Calculated properties

Compound & Symmetry & System & lab value & Functional & Remark & Result \\
\hline
Ba3ZrTi2O9 & Pmm2 & under an applied pressure of 5 GPa & - & PW91 & - & electron effective mass 0.72 electron masses \\
palladium (Pd) & Fm-3m & - & volume = 14.71 Å³/atom (diffraction) & LDA & - & volume 14.2 Å³ per atom \\
Sc3YIn2Ga3As9 & P31m & - & - & MACE-MPA-0 (machine-learned potential) & - & lowest optical phonon at the zone centre (negative if imaginary) 46.39 cm⁻¹ \\
Sb3AsSe3 & R3m & - & - & LDA & - & volume 27.8 Å³ per atom \\
zinc-blende CdTe & F-43m & +0.8% uniaxial strain along [001] & unstrained CdTe (F-43m): highest zone-centre phonon = 141 cm⁻¹ (Raman scattering) & Stillinger-Weber (force field) & without LO-TO splitting & highest zone-center phonon 170 cm⁻¹ \\
rock-salt HfN & Fm-3m & - & - & PBEsol+SOC & - & density of states within about 0.2 eV of the Fermi level 0.309 states/eV per atom; mean Fermi velocity 10.54 10⁵ m/s \\
TiGeSi & F222 & -1% biaxial strain parallel to (001) & - & PBE & - & density of states within about 0.2 eV of the Fermi level 0.372 states/eV per atom; energy relative to the unstrained cell 2.591 meV/atom; mean in-plane stress, positive in tension -2.702 GPa \\
beta-divanadium hydride & C2/m & (001) biaxial strain, ε∥ = +3%, ε⊥ = 0 & - & PBE & - & mean distance to the nearest neighbour 1.826 Å; shortest distance from H to its first shell of neighbours 1.826 Å; longest distance from H to its first shell of neighbours 1.826 Å \\
NbTaC & R3m & - & - & SevenNet-0 (machine-learned potential) & - & bulk modulus 235 GPa \\
Cs2PtC2 & P-3m1 & - & - & PBEsol & - & calculated band gap 1.13 eV \\
ScHf5 & P-62m & under an applied pressure of 1 GPa & - & PBE & - & volume 22.4 Å³ per atom \\
ordered ZnS0.5Se0.5 & P-4m2 & (001) biaxial strain, ε∥ = +2%, ε⊥ = 0 & - & WC & - & calculated band gap 1.20 eV \\
rutile-type tellurium dioxide & - & - & - & r2SCAN & doubtful & density of states within about 0.2 eV of the Fermi level 0.035 states/eV per atom \\
Li3Ga2 & R-3m & - & - & PW91 & - & density of states within about 0.2 eV of the Fermi level 0.183 states/eV per atom \\
ordered Mg0.5Cd0.5S & P3m1 & under an applied pressure of 4 GPa & - & SevenNet-l3i5 (machine-learned potential) & - & volume 23.1 Å³ per atom \\
CdI2 & - & sheet, +2% biaxial strain in its plane & - & WC & - & electron effective mass 0.50 electron masses \\
InAlO3 & R3 & - & - & SevenNet-0 (machine-learned potential) & without LO-TO splitting & highest zone-center phonon 648 cm⁻¹ \\
TiAl3N4 & P-43m & - & - & PBEsol & - & density of states within about 0.2 eV of the Fermi level 0.464 states/eV per atom; largest spin moment on one atom 0.146 μB \\
15R-silicon carbide & R3m & -1% biaxial strain parallel to (0001) & unstrained SiC (phase not stated): hole mass = 1 m_e & PBEsol & - & hole mass (harmonic mean over directions) 0.721 m_e; energy relative to the unstrained cell 3.941 meV/atom; mean in-plane stress, positive in tension -6.222 GPa \\
Zn5Hg2SeTe6 & Imm2 & in the unit cell of Cd5Hg2SeTe6 & - & PBE & - & calculated band gap 0.00 eV \\
beryllium selenate (BeSeO4) & I-4 & - & - & PBEsol & without LO-TO splitting & highest zone-center phonon 872 cm⁻¹ \\
TaW2Mo & P2/m & - & - & PBEsol & - & lattice constant a 2.757 Å; lattice constant b 4.493 Å; lattice constant c 5.250 Å; density 16.73 g/cm³; mean distance to the nearest neighbour 2.738 Å; β of the conventional cell 100.3 ° \\
Ga5AlP6 & C222 & +2.4% biaxial strain in the (001) plane & - & r2SCAN & - & volume 20.8 Å³ per atom \\
gamma-TaNO & - & -0.8% biaxial strain parallel to (001) & unstrained TaNO (C2/m): optical gap = 2.15 eV (roughly, at an unstated temperature) & PBEsol & - & calculated band gap 2.20 eV \\